Simulation summary

At the GW (G₀W₀@PBEsol) level, ScGaAl₂N₄ [P3m1, No. 156] (ε_biax = -1.5% in the (0001) plane) shows a calculated Eg^dir of 4.414 eV.

According to HSE06@PBE, InAl₂GaO₆ [Cm, No. 8] has a calculated Eg^dir of 4.436 eV.

According to hybrid DFT (HSE06), WMoTe4 [P-6m2] (at 4 GPa) has a calculated Eg^dir of 1.296 eV.

At the DFT (PBEsol) level, Cs₂LiBiCl₆ [P4/mmm, No. 123] shows a calculated Eg^dir of 1.311 eV.

At the HSE06@PBE level, Hf2ZrSnO8 [I-42m] shows a calculated Eg^dir of 5.622 eV.

Experimentally, GaN (F-43m) has a band gap of 3.3 eV (zincblende, 0 K). According to PBE0@PBE, zinc blende GaN [F4̄3m, No. 216] has a calculated Eg^dir of 3.389 eV.

According to DFT (PBEsol), Y₂Al₅BN₈ [P3m1, No. 156] has a calculated Eg^dir of 2.231 eV.

When Al0.75Ga0.25N (alloy, wurtzite, P63mc) is measured, the band gap is 5.25 eV (film, 300 K, deep-UV photoluminescence). According to GW (G₀W₀@PBEsol), Al₃GaN₄ [Pm3̄m, No. 221] (ε_biax = +2.25% in the (001) plane) has a calculated Eg^dir of 3.176 eV.